Formula & Space group & System & measured & Functional & Remark & Result \\
\hline
Zr2S3Se & P3m1, #156 & - & - & LDA (VWN) & - & theoretical smallest direct gap 0.922 eV \\
LiIn2 & P-3m1, #164 & - & - & revPBE & - & theoretical band gap 0.00 eV \\
ZrCo2 & Fd-3m, #227 & - & volume 13.89 Å³/atom (diffraction) & PBEsol & - & volume 13.2 Å³/atom \\
FeCu & P4/mmm & - & - & r2SCAN & - & theoretical band gap 0.00 eV \\
SnGeSi4 & P3m1 & -0.75% uniaxial strain along [1-100] & - & GFN1-xTB (tight binding) & - & lowest optical phonon at the zone centre (negative if imaginary) 41.75 cm⁻¹ \\
Ga5P3As2 & R3m, #160 & [1-100] axis strained by -4.5%, remaining dimensions unchanged & - & vdW-DF2 & - & mean electron effective mass 0.17 m_e \\
cubic strontium hafnate & Pm-3m, #221 & - & band gap 6.1 eV (cubic perovskite) & GW (G0W0 from LDA) & - & theoretical band gap 5.71 eV \\
HfTi2VO8 & Cm, #8 & -3% (001) biaxial strain & - & SevenNet-0+D3(BJ) (machine-learned potential) & - & energy relative to the unstrained cell 19.43 meV/atom; mean in-plane stress, positive in tension -8.206 GPa \\
TiBiSc2O6 & R3, #146 & - & - & revPBE & doubtful: it includes the strain energy of another functional's geometry & formation energy -2.54 eV/atom \\
In3GaSbP3 & R3m & -1% biaxial strain in the (0001) plane & - & LDA & - & strain normal to the (0001) plane 0.661 % \\
Zn2SSe & P-4m2 & - & - & PET-OMAD-S (machine-learned potential) & - & energy relative to the R3m order -2.535 meV/atom \\
tin dioxide & P4_2/nmc, #137 & - & SnO2 (P42/mnm): volume 11.91 Å³/atom (diffraction) & rigid-ion Morse (force field) & - & volume 11.8 Å³/atom \\
Hf4Mn4P7 & I4/mmm, #139 & - & - & PBE & - & volume 13.6 Å³/atom \\
Sr3PdMnO6 & R-3c, #167 & - & - & PBE+U & - & volume 14.1 Å³/atom \\
MgHgSe2 & Pm, #6 & under biaxial strain of +1% in the (001) plane, other dimensions fixed & - & PBEsol & - & hole mass (harmonic mean over directions) 0.458 m_e; energy relative to the unstrained cell 1.806 meV/atom; mean in-plane stress, positive in tension 1.064 GPa \\
CrFeAs2 & P-3m1 & - & - & PBEsol & - & volume 14.4 Å³/atom \\
GeSc2SeTe3 & Imm2, #44 & - & - & PBE & doubtful: the gap is so narrow that the bands may be inverted & hole mass (harmonic mean over directions) 0.431 m_e \\
Al2InGaO6 & P-3m1 & +1.6% biaxial strain in the (0001) plane & - & HSE06@PBE & - & theoretical band gap 3.86 eV \\
YAgSTe & Pmm2 & - & - & PBEsol & - & lowest optical phonon at the zone centre (negative if imaginary) 65.60 cm⁻¹ \\
Ga5AlAs6 & Cm & - & - & PET-OMAD-S (machine-learned potential) & - & shear modulus (Hill average) 35.77 GPa; Young's modulus (Hill average) 90.95 GPa; Poisson's ratio (Hill average) 0.271; Vickers hardness (empirical estimate) 5.401 GPa; longitudinal speed of sound in a polycrystal 4.767 km/s; transverse speed of sound in a polycrystal 2.670 km/s \\
HfW2TiO8 & Pmmm, #47 & -0.8% (010) biaxial strain & - & PBE & - & density of states within about 0.4 eV of the Fermi level 0.586 states/eV per atom; energy relative to the unstrained cell 2.482 meV/atom; mean in-plane stress, positive in tension -4.304 GPa \\
Cr3C2N & P-62m & - & - & AM05 & doubtful & density of states within about 0.2 eV of the Fermi level 0.392 states/eV per atom \\
ZnGeCSe & I212121 & at 10 GPa & - & PBEsol & - & longest distance from Ge to its first shell of neighbours 1.907 Å; change in volume -7.850 % \\
Hf3Pt & P6_3/mmc, #194 & - & - & PBEsol & - & density 15.75 g/cm³; mean distance to the nearest neighbour 2.900 Å; lattice constant a 5.931 Å; lattice constant c 5.056 Å; mean distance from the Hf site to its 12 nearest neighbours 3.014 Å \\